When Sc8Fe2Pd in C2/m is calculated with r2SCAN meta-GGA, the occupation n_3d per Sc atom is 1.9, the E_F-referenced center of mass of the occupied Sc 3d partial DOS is -1.41 eV, the occupation n_3d per Fe atom is 6.9, the E_F-referenced center of mass of the occupied Fe 3d partial DOS is -2.02 eV, the occupation n_4d per Pd atom is 9.3 and the E_F-referenced center of mass of the occupied Pd 4d partial DOS is -3.63 eV.
We ran r2SCAN meta-GGA on Zr3Pd2In3 in P-62m and found that its first-neighbor distance r(Zr–Pd) is 2.82 Å and its first-neighbor distance r(Pd–In) is 2.93 Å.
When Pa2PN5 in C2/c is calculated with r2SCAN meta-GGA, the calculated band gap E_g is 1.98 eV.
We ran r2SCAN meta-GGA on Ba4SrAg5 in P4/mmm and found that its lightness in the CIE L*a*b* color space is 66, its CIELAB a* is -3, its CIE b* is -16 and its C* (CIELAB color) is 16.
When SrIn2P2 in P21/m is calculated with r²SCAN+rVV10, the atomic volume is 25.8 Å³/atom. Experimentally, SrIn2P2 (P63/mmc) has a volume of 25.86 Å³/atom (90 K, diffraction).
When Sc4AuC2Bi in P-6m2 is calculated with r2SCAN meta-GGA, the Re(ε) at 633 nm is 10 and the imaginary part of the dielectric function at 633 nm is 14.
When PdTiO4 in I41md is calculated with r²SCAN shifted to the HSE06 gap, the calculated absorption onset relative to the band gap is 0.40 eV, the photon energy hν at the 10 per micron onset of direct absorption is 2.81 eV, the coefficient of direct absorption for 589 nm light is 0.00 per μm and the η_max of an ideal 0.5 μm thick solar cell (direct transitions only) is 11.1 %.
We ran r²SCAN+rVV10 on BaAg2GeSe3S in Cm and found that its E_hull is 8 meV/atom, its cohesive energy is 3.83 eV atom⁻¹ and its density is 5.65 g cm⁻³.